DFT results

BiMg2VO6 (space group Pnma) / DD-RSH-CAM with spin-orbit coupling / computed band gap: 5.59 eV
SrSnGeO5 (space group C2/c) / an optimally tuned hybrid with spin-orbit coupling / computed band gap: 5.37 eV
BiAsO4 (space group P21/c) / DD-r2SCANH with spin-orbit coupling / computed band gap: 5.12 eV
Pd5Te6 (space group C2/m) / r2SCAN / computed band gap: 0.00 eV
GaSiTe (space group R-3m) / DD-RSH-CAM with spin-orbit coupling / computed band gap: 1.19 eV
tricalcium tungstate (Ca3WO6) (space group R-3) / r2SCAN / computed band gap: 3.81 eV [experiment: Ca3WO6 (P21/c): band gap = 3.6 eV (powder, diffuse reflectance)]
Nb5Se4 (space group I4/m) / r2SCAN+rVV10 / computed band gap: 0.00 eV [experiment: band gap = 0 eV (a metal, no gap)]
ordered Sb2Te1.5Se1.5 (space group Pmc2_1) / HSE06+D3 / computed band gap: 0.93 eV [experiment: Sb2Te1.5Se1.5 (alloy): optical gap = 0.09 eV (optical properties)]